First-principles data

compound; symmetry; case; theory; calculated band gap [eV]; measured
cubic STO; -; (001) in-plane biaxial strain of +0.8%; GW (G0W0@PBE); 3.13; unstrained SrTiO3 (Pm-3m): band gap = 3.2 eV (bulk)
matlockite-type BaFCl; -; at p = 1.5 GPa; r²SCAN+D4; 5.90; -
monoclinic LiYO2; P21/c; -2.4% biaxial strain in the (001) plane; vdW-DF-cx; 4.28; -
Ga2In3P4As; R3m; -; r2SCAN; 0.73; -
MoSeTe; Pm; (001) in-plane biaxial strain of -0.8%; HSE06@PBE; 1.14; -
GaTlSSe; P-6m2; ε_[1-100] = -1%, uniaxial; PBE+D3(BJ); 0.00; -
Pb4MgSe3Te2; Cm; sheared by +2.25% between the [100] and [010] axes; LDA; 0.72; -
CaF2 (calcium fluoride); Fm-3m; ε_[110] = -1.5%, uniaxial; GW (G0W0@PBE); 10.55; unstrained CaF2 (Fm-3m): band gap = 12.0 eV
Al5YN6; R32; -; PBE0; 4.02; -
MgSrH4; Cmc21; -; LDA (VWN); 2.40; -
TiZrSrBaO6; Pmmm; -; PBEsol; 2.26; -
Sc3AlN4; P-43m; -1.5% uniaxial strain along [110]; GW (G0W0@PBE); 3.48; -